First-principles data

crystal  space group  case  functional  result  observed
Ba₈Mn₁₃Pd₃O₄₀ (barium manganese palladium oxide)  #10  -  hybrid DFT (HSE06)  ρ_calc 5.57 g/cc  -
AgTcCl₆ (silver technetium chloride)  #2  -  DFT (r2SCAN)  calculated Eg 0.00 eV  -
Mg3N2  P-4m2  -  DFT (r2SCAN)  ρ_calc 2.55 g/cc; cohesive energy (E_coh) 3.55 eV per atom  Mg3N2 (Ia-3): cohesive energy = 442.96 kcal/mol (enthalpy of atomisation at 298.15 K); Mg3N2 (body-centred cubic, Ia-3): density = 2.71 g/cm³
Nb2CAs MAX phase  P63/mmc  -  DFT (r2SCAN)  formation energy from the elements -0.75 eV per atom  -
gamma-manganese(III) oxyhydroxide  #14  -  r2SCAN+rVV10  ρ_calc 4.39 g/cc; formation energy with respect to competing phases -28 meV atom⁻¹; cohesive energy (E_coh) 4.63 eV per atom  density = 4.3 g/cm³ (manganite (γ))
FFeH₂O₂  #9  -  r2SCAN+U  maximum altermagnetic spin splitting 0.20 eV; average AM spin splitting 0.048 eV; energy of the lowest non-altermagnetic order relative to the lowest altermagnetic order 38.8 meV per magnetic atom  -
BrCl₅Pd₃  #1  -  r2SCAN+rVV10  average volume per atom 23.3 Å³ per atom  -
NpPt₁₅Al₄ intermetallic  #65  -  DFT (r2SCAN)  maximum atomic magnetic moment μ_max 2.82 μB; saturation magnetisation μ_0M_s 0.00 T; magnitude of the spin polarization at the Fermi level 0.0 %; energy change from FM to the most stable non-FM ordering -54 meV per magnetic atom  -
CsLi₂Cl₃ (cesium lithium chloride)  #36  -  r2SCAN+rVV10  average volume per atom 25.2 Å³ per atom  -
rock salt titanium mononitride  -  compare: elements  DFT (LDA)  volume V calculated within the local density approximation (LDA) 9.07 Å³ per atom; formation energy in the local density approximation -2.147 eV per atom  volume = 9.51 Å³/atom (diffraction), formation enthalpy = -337.9 kJ/mol (B1, 298.15 K)
GdS₂ (gadolinium disulfide)  #129  -  DFT-PBE  maximum atomic magnetic moment μ_max 6.89 μB; saturation magnetisation μ_0M_s 0.00 T; magnitude of the spin polarization at the Fermi level 0.0 %; energy change from FM to the most stable non-FM ordering -1 meV per magnetic atom  -
GaPO₄ (gallium orthophosphate)  #20  -  r2SCAN0  calculated Eg 7.94 eV  GaPO4 (P3121): band gap = 7.1 eV
α-quartz silicon dioxide  -  -  AFQMC on cohesion (against r2SCAN)  cohesive energy correction ΔE_coh from AFQMC 0.00 eV per atom  -
ReTcTe₄ (rhenium technetium telluride)  #2  -  r2SCAN+rVV10  average volume per atom 25.7 Å³ per atom  -
BrCs₆OSb  #216  -  r2SCAN+rVV10  formation energy from the elements -1.11 eV per atom  -
F₅IPb₃  #31  -  DFT-PBE  magnetic moment 0.00 μB/atom  -